r2SCAN run on Mg4Pd3In (P4/mmm) finished: density of states N(E) averaged over approximately EF ± 0.2 eV = 0.338 states/eV per atom
WC run on Ta3Si (I4/mmm, tetragonal), with the lattice vectors of Zr3Si finished: density of states N(E) averaged over approximately EF ± 0.2 eV = 1.379 states/eV per atom, Fermi-surface average of vF = 2.219 10⁵ m/s
LDA run on ramsdellite-type TiO2, pressurized to 5 GPa finished: volume = 10.1 Å³ per atom [experiment: TiO2 (Pnma) at ambient pressure: volume = 11.43 Å³/atom (diffraction)]
mTASK run on Hf2TiSiC4 (P3m1, trigonal) finished: electron band mass = 0.55 m0
r2SCAN run on CsK2SbO4 (I-42m), at 5 GPa (remark: without LO-TO splitting) finished: ω_max(Γ) = 745 cm-1
GAM run on MgCd2ZnS4 (R3m, rhombohedral) finished: volume = 24.4 Å³ per atom
rVV10 run on Sn2PbGeSe2Te2 (Pm, monoclinic) finished: heat of formation = -0.31 eV per atom
PBEsol run on La2IrGaSb (P4/mmm, tetragonal) finished: volume = 28.4 Å³ per atom